With DFT (PBEsol), we obtain for tetragonal Au1 Te2 Tl1 in #119 (biaxial ε_∥ = -0.75%, (001) plane) (remark: doubtful: the average over energy may be far from the value at the Fermi level itself, and can even change the other way) a density of states within about 0.2 eV of the Fermi level of 0.483 states/eV per atom.
Calculations on monoclinic F3 N3 Sc4 in #5 (under uniaxial strain of +1% in the [100] direction) with PET-MAD-S 1.6 (machine-learned potential) yield a volume of 13 Å³ per atom.
Calculations on tetragonal La4 Pb1 Sb2 in #122 (biaxial ε_∥ = +2.4%, (001) plane) with DFT (PBE) yield a volume of 34 Å³ per atom.
Calculations on B2 ScAg in #221 with DFT (PBE) yield a density of states within about 0.2 eV of the Fermi level of 0.841 states/eV per atom and a mean Fermi velocity of 4.415 10⁵ m/s.
Calculations on ilmenite-type MgSiO3 with MS2 yield an energy relative to the Imm2 structure of -142.2 meV/atom.
Calculations on trigonal Cr2 Mo1 N4 W1 in #156 (biaxial ε_∥ = +1.6%, (0001) plane) with DFT (PBEsol) yield a calculated band gap of 0.0 eV.
Calculations on Zn6S5Te in P3m1 with PBE0 yield a calculated smallest direct gap of 1.760 eV.
With DFT-LDA, we obtain for trigonal Al3 As1 P2 in #156 (shear strain of +2.25% between the [11-20] and [1-100] directions) (remark: doubtful) an electron effective mass of 0.32 electron masses.
Calculations on rhombohedral C3 Hf2 N1 Zr2 in #166 (biaxial ε_∥ = +1%, (0001) plane) with DFT (PBEsol) yield a density of states within about 0.2 eV of the Fermi level of 0.154 states/eV per atom, an energy relative to the unstrained cell of 4.016 meV/atom and a mean in-plane stress, positive in tension of 5.322 GPa.
Calculations on RuPt in P4/mmm (+1.6% biaxial strain in the (001) plane) with PET-OMAD-S (machine-learned potential) yield a lowest optical phonon at the zone centre (negative if imaginary) of 158.1 cm⁻¹.
With DFT (PBE), we obtain for fcc Ti an elastic constant C44 of 57.78 GPa.
With SCAN, we obtain for cubic Mo1 O6 Pb1 Sr2 in #225 a hole mass (harmonic mean over directions) of 0.286 m_e.
With DFT (PBE), we obtain for trigonal Hg2 Mg1 S2 Se1 in #156 (remark: doubtful: the gap is so narrow that the bands may be inverted) an electron effective mass of 0.04 electron masses.
With DFT (PBEsol), we obtain for Ta6AlGeC4 in P-6m2 a volume of 13 Å³ per atom.
With r2SCAN meta-GGA, we obtain for Ta2MoTiSi4 in Pmm2 a formation energy of -0.3 eV per atom.
Measurements on LiTiPO5 (Pnma) find a volume of 10.67 Å³/atom (diffraction). With CHGNet 0.3.0 (machine-learned potential), we obtain for orthorhombic LiTiPO5 a volume of 11 Å³ per atom.